DFT results

r2SCAN run on cubic Cs2InCrI6 [Fm-3m] (remark: not the ground state) finished: magnetic moment = 0.30 μB per atom
mTASK run on triclinic GaNbO4 [P1], P1 order with 65% unlike pairs finished: calculated electronic band gap = 3.60 eV
PET-MAD-S 1.6 (machine-learned potential) run on chalcopyrite CdGeP2 [I-42d] finished: atomic volume = 22.5 Å³ per atom; vs experimental value: volume = 22.15 Å³/atom (diffraction)
r2SCAN run on Nb4Co4SiGe3 [P-43m], on the lattice of V4Co4SiGe3 finished: calculated electronic band gap = 1.21 eV
TPSS run on tetragonal Ba2Ag4Sn3P [P-4m2] finished: electronic density of states near the Fermi level (within about 0.2 eV) = 0.440 states/eV per atom
MACE-MPA-0 (machine-learned potential) run on trigonal CaTlO6I [P312] finished: Hill-averaged shear modulus GH = 29.87 GPa, polycrystalline Young's modulus (Hill) = 78.93 GPa, C11 = 163.9 GPa, C12 = 99.77 GPa, C13 = 37.12 GPa, C33 = 74.18 GPa
r2SCAN run on trigonal SbAlB2P4 [P3m1], on the lattice of GaAlB2P4 finished: electronic density of states near the Fermi level (within about 0.2 eV) = 0.436 states/eV per atom
HSE06 run on pyrochlore In2Ge2O7, +1.2% uniaxial strain along [110] finished: calculated Eg (direct) = 3.139 eV, energy relative to the unstrained structure = 0.919 meV per atom, uniaxial normal stress (compression negative) = 2.525 GPa; vs experimental value: unstrained In2Ge2O7 (C2/m): band gap = 4.43 eV